{"formula": "germanium ditelluride (GeTe2)", "sg": "I-42d", "xc": "r²SCAN+rVV10", "atomic volume [Å³/atom]": 34}
{"formula": "CaZn2Ge2", "sg": "I4/mmm", "xc": "r²SCAN+rVV10", "atomic volume [Å³/atom]": 19, "experiment": "volume 19.23 Å³/atom (diffraction)"}
{"formula": "BiGa2P", "sg": "I-42d", "xc": "r²SCANh", "atomic volume [Å³/atom]": 25}
{"formula": "calcium tellurate (CaTeO4)", "sg": "Pbcn", "xc": "HSE06", "atomic volume [Å³/atom]": 14, "experiment": "CaTeO4 (Pna21): volume 16.87 Å³/atom (293 K, diffraction)"}